First-principles data

Ru₃CoCu₆Al₂ (space group No. 8) (+4.5% uniaxial strain along [010]) was studied in GGA-PBEsol, where its net magnetization equals 0.2 μ_B/atom. Within r2SCAN meta-GGA, TiMnO₄ (space group No. 14) (+2% biaxial strain in the (001) plane, other dimensions held) is found to have a net magnetization of 0.0 μ_B/atom. Within r2SCAN+rVV10, Mn₆GaGe (space group No. 187) is found to have a net magnetization of 2.5 μ_B/atom. Within rev-vdW-DF2, Ti₂VS₂Se₄ (space group No. 156) (on the lattice of Nb2VS2Se4) is found to have a net magnetization of 0.1 μ_B/atom. RuF₂Cl₂ (space group No. 65) was studied in GGA-PBEsol (remark: not the ground state), where its net magnetization equals 0.4 μ_B/atom. Within r2SCAN meta-GGA, MnTeS₂ (space group No. 166) (+1% biaxial strain in the (0001) plane) is found to have a net magnetization of 1.1 μ_B/atom. BaTaCoO₆ (space group No. 149) (spins up-up-down) was studied in GGA-PBEsol, where its net magnetization equals 0.1 μ_B/atom. vanadium oxydifluoride (VOF₂) (space group No. 44) (spins up-up-down-down) was studied in LDA+U, where its net magnetization equals 0.0 μ_B/atom. Within r2SCAN+D3(BJ), C₁₄H₁₆Cu₂N₈S₄ (space group No. 2) (at 1.5 GPa) is found to have a net magnetization of 0.0 μ_B/atom. Within optB88-vdW, SrCoCuZn (space group No. 160) is found to have a net magnetization of 0.1 μ_B/atom. Within rev-vdW-DF2, WMnGaC (space group No. 187) is found to have a net magnetization of 0.3 μ_B/atom. Pu4As3P (space group Pm-3m) (+1% biaxial strain in the (001) plane) was studied in AM05, where its net magnetization equals 2.5 μ_B/atom. VTi₂Si₂C₅ (space group No. 156) was studied in GGA-PBEsol, where its net magnetization equals 0.0 μ_B/atom. UPtSn (space group P-62m) (+1.5% uniaxial strain along [1-100]) was studied in r2SCAN meta-GGA, where its net magnetization equals 1.0 μ_B/atom. In experiments on Fe2AlB2 (Cmmm), the saturation moment per atom is 0.5 μB (orthorhombic AlFe2B2 type, powder, SQUID magnetometry). Within SCAN, Fe₂AlB₂ (space group No. 65) is found to have a net magnetization of 0.6 μ_B/atom. When Fe0.5Ni0.5 (alloy, Fm-3m) at ambient pressure is measured, the saturation moment per atom is 1.56 μB (single crystal, 300 K, disordered, volume magnetization). tetrataenite (FeNi) (at 2 GPa) was studied in r2SCAN meta-GGA, where its net magnetization equals 1.7 μ_B/atom. Cd₂IrO₄ (space group No. 10) (on the lattice of Mn2IrO4) was studied in GGA-PBEsol, where its net magnetization equals 0.1 μ_B/atom. Within r2SCAN0, CrNiF6 (space group R-3) (-1% biaxial strain in the (0001) plane) is found to have a net magnetization of 0.0 μ_B/atom. Within r2SCAN meta-GGA, sodium chromium disulfide (NaCrS₂) (space group No. 164) is found to have a net magnetization of 0.8 μ_B/atom. NbCo₃Si₂ (space group No. 123) was studied in DFT-LDA (remark: doubtful: the smearing may have much effect on the result), where its net magnetization equals 0.0 μ_B/atom. Ca2CoNi3 (space group C2/m) (+2.4% uniaxial strain along [010]) was studied in HSE12, where its net magnetization equals 0.1 μ_B/atom. Measurements on Co (close-packed cubic, Fm-3m) find a saturation moment per atom of 1.7 μB. Within WC, beta-cobalt (spins tetrahedral) is found to have a net magnetization of 0.0 μ_B/atom. Within SCAN, Fe₃GaSn₂ (space group No. 191) (remark: not the ground state) is found to have a net magnetization of 1.1 μ_B/atom. VFe8 (space group I4/mmm) (+0.75% biaxial strain in the (001) plane) was studied in GGA-PBEsol (remark: doubtful), where its net magnetization equals 1.8 μ_B/atom. CoPd₂ (space group No. 139) was studied in r2SCAN meta-GGA, where its net magnetization equals 0.9 μ_B/atom. MnFeCoPd (space group I-4m2) was studied in PBEsol+SOC (remark: not the ground state), where its net magnetization equals 1.2 μ_B/atom. FeCo₂Ni₉ (space group No. 123) (at 8 GPa) was studied in DFT-LDA, where its net magnetization equals 0.9 μ_B/atom. Pt₃RhCo₆ (space group No. 156) was studied in GGA-PBEsol, where its net magnetization equals 1.2 μ_B/atom. VRhCoNi (space group No. 47) was studied in PBEsol+SOC, where its net magnetization equals 0.2 μ_B/atom. Within WC, Bi₂VAlO₆ (space group No. 123) is found to have a net magnetization of 0.2 μ_B/atom. Within r2SCAN meta-GGA, Ni₈AuCoSn₂ (space group No. 156) is found to have a net magnetization of 0.2 μ_B/atom. IrCoAl₂ (space group No. 123) (+1% biaxial strain in the (001) plane) was studied in r2SCAN meta-GGA, where its net magnetization equals 0.1 μ_B/atom.